DFT results

When Cd2AlTaO6 (cadmium aluminum tantalum oxide) in P21/c is calculated with DFT-r2SCAN, the volume is 11 Å³/atom. When Li7BiSe2 (lithium bismuth selenide) in P63/mmc is calculated with DFT-r2SCAN, the volume is 19 Å³/atom. When WMoB2 (tungsten molybdenum boride) in I41md is calculated with DFT (LDA), the volume is 10 Å³/atom. We ran DFT-HSE06 on BiSbO4 in Pnna and found that its volume is 13 Å³/atom. Measurements on BiSbO4 (C2/c) find a volume of 12.86 Å³/atom (293 K, diffraction). When Nd3NS3 in Pnma is calculated with DFT-r2SCAN, the volume is 23 Å³/atom. We ran r2SCAN+rVV10 on AgGa5S8 (silver gallium sulfide) in P-42m and found that its volume is 21 Å³/atom. We ran DFT-r2SCAN on CsSc3O5 (cesium scandium oxide) in R32 and found that its volume is 14 Å³/atom. We ran r2SCAN+rVV10 on SrSeO3 in Pnma and found that its volume is 15 Å³/atom. Measurements on SrSeO3 (P21/m) find a volume of 15.29 Å³/atom (295 K, diffraction). When Ce8Pt2ZrO20 (cerium platinum zirconium oxide) in Cmmm is calculated with DFT-r2SCAN, the volume is 13 Å³/atom. We ran DFT-r2SCAN on Sc5N7 (scandium nitride) in P4/mmm and found that its volume is 12 Å³/atom. When SbAs in P213 is calculated with r2SCAN+rVV10, the volume is 28 Å³/atom. Measurements on SbAs (R-3m) find a volume of 25.35 Å³/atom (diffraction). We ran r2SCAN+rVV10 on Pt2Te3S in P-3m1 and found that its volume is 23 Å³/atom.